SrCu₂GeSb₂ [P-3m1], (0001)-plane biaxial strain: +2%
functional: PET-MAD-S 1.6 (machine-learned potential)
V/N: 23 Å3/atom

Hf₃Co₂Ni₂Si₅ [Pmm2]
functional: r²SCAN
V/N: 15 Å3/atom

Ti₃MnPt₁₂ [Im-3m]
functional: PBEsol
ΔEf: -0.8 eV/atom

rock salt titanium carbide
functional: MS-B86bl
theoretical energy band gap: 0.0 eV

Pd₂CuGa [P4/mmm], (001)-plane biaxial strain: -1.6%
functional: r²SCAN
average DOS within approximately ±0.2 eV of the Fermi level: 0.183 states/eV per atom
strain-induced change in total energy: 4.177 meV atom⁻¹
mean biaxial stress (tension positive): -2.920 GPa

copper germanium selenide (Cu₂GeSe₃) [Cmc2₁], (010)-plane biaxial strain: -1.5%
functional: PBEsol
V/N: 21 Å3/atom
lab value: unstrained Cu2GeSe3 (Cc): volume = 21.48 Å³/atom (293 K, diffraction)

bismuth monotelluride (BiTe) [Fm-3m]
functional: HSE06
remark: doubtful: it includes the strain energy of another functional's geometry
ΔEf: 0.0 eV/atom
lab value: BiTe (P-3m1): formation enthalpy = -34 kJ/mol (298 K, EMF of concentration cells)

C₂H₆Cd [P2₁/c]
functional: HSE06+D3(BJ)
me*: 0.80 m_e

CoNiAl₆ [R3m]
functional: SevenNet-0 (machine-learned potential)
polycrystalline shear modulus in the Voigt-Reuss-Hill approximation: 31.73 GPa
polycrystalline Young's modulus (Hill): 85.54 GPa
single-crystal elastic constant C11: 157.8 GPa
single-crystal elastic constant C12: 87.07 GPa
single-crystal elastic constant C13: 62.20 GPa
single-crystal elastic constant C33: 121.0 GPa

Co₃Ni [Pm-3m], external pressure of 8 GPa
functional: CHGNet 0.3.0 (machine-learned potential)
enthalpy relative to the P-6m2 phase: 10.49 meV atom⁻¹

Mg2SnGeP4 [I-4]
functional: MACE-MPA-0 (machine-learned potential)
V/N: 24 Å3/atom

ZnSe [R-3m]
functional: rev-vdW-DF2
V/N: 25 Å3/atom
lab value: ZnSe (F-43m): volume = 22.76 Å³/atom (diffraction)

Heusler FeCo₂Ga, external pressure of 6 GPa
functional: PBEsol
single-crystal elastic constant C12: 206.0 GPa
single-crystal elastic constant C44: 161.7 GPa
highest spin moment of any atom: 2.695 μ_B
Poisson's ratio (Voigt–Reuss–Hill average): 0.310
longitudinal sound velocity vl (polycrystalline): 6.431 km s⁻¹
transverse elastic wave velocity in the polycrystal: 3.372 km s⁻¹

Pt₂Pd₂Co₅ [C2/m]
functional: PBEsol
mean bond length between the Co site and its 12 nearest neighbours: 2.581 Å

PbCd2ZnSe4 [Cm]
functional: HSE06
V/N: 29 Å3/atom

ZrPt₅Co₂ [I4/mmm], AFM stacking of FM (100) layers
functional: r²SCAN
V/N: 15 Å3/atom

Ba₄PbBr₁₀ [I4/m]
functional: r²SCAN
remark: doubtful
harmonic average of the effective mass of holes over crystal directions: 1.050 m_e

Ti₃TaAl₂N₂ [P-3m1], under uniaxial strain of -1.5% in the [11-20] direction, other dimensions fixed
functional: PBEsol
average DOS within approximately ±0.4 eV of the Fermi level: 0.379 states/eV per atom
strain-induced change in total energy: 3.285 meV atom⁻¹
uniaxial stress (tension positive): -5.378 GPa

ilmenite-type cadmium metastannate, -1.2% uniaxial deformation along [1-100]
functional: GW (G₀W₀@HSE06)
theoretical minimum direct band gap: 3.205 eV
lab value: unstrained CdSnO3 (ilmenite, R-3): band gap = 3.07 eV

Zr₂Co₃Ni [R-3m], (10-10)-plane biaxial strain: -0.75%
functional: HSE06
V/N: 13 Å3/atom

TaNb₃C₂N₂ [P3m1]
functional: GAM
ΔEf: -0.1 eV/atom

Sc₂Pd₃Ag [P4mm]
functional: LAK
remark: doubtful: it includes the strain energy of another functional's geometry
ΔEf: -0.6 eV/atom

C₃H₇NO₂ [P-1]
functional: HSE06+D3
remark: doubtful: two programs disagree under rVV10
length of lattice vector c: 7.348 Å

HfNb₃Co₈Al₄ [Pm-3m]
functional: AM05
magnetization M: 0.4 μ_B/atom

BeMg4Te5 [I-4]
functional: PBEsol
remark: without LO-TO splitting
ω_max(Γ): 421 1/cm

NbAs2 [C2/m], started as C2/m
functional: r²SCAN
V/N: 18 Å3/atom
lab value: volume = 18.01 Å³/atom (295 K, diffraction)

TiCrIrZn [F-43m], spins parallel
functional: LDA
V/N: 13 Å3/atom

zirconium trisulfide (ZrS₃) [Cmcm], external pressure of 3 GPa
functional: r2SCAN+D3(BJ)
me*: 0.78 m_e

RuFeIr6 [P4/mmm]
functional: PET-OMat-S (machine-learned potential)
polycrystalline shear modulus in the Voigt-Reuss-Hill approximation: 191.2 GPa
polycrystalline Young's modulus (Hill): 454.9 GPa
Poisson's ratio (Voigt–Reuss–Hill average): 0.190
longitudinal sound velocity vl (polycrystalline): 5.092 km s⁻¹
transverse elastic wave velocity in the polycrystal: 3.151 km s⁻¹
Debye temperature (elastic): 428.0 K

Mg2ZrTiO6 [R3], +3% biaxial strain in the (11-20) plane
functional: SevenNet-0 (machine-learned potential)
strain-induced change in total energy: 15.47 meV atom⁻¹
mean biaxial stress (tension positive): 7.035 GPa

VCu₃ [Pmmn]
functional: PET-OMat-S (machine-learned potential)
bulk modulus K: 148 GPa

Hf2PtSe6 [R-3]
functional: evGW0@r2SCAN
theoretical minimum direct band gap: 2.026 eV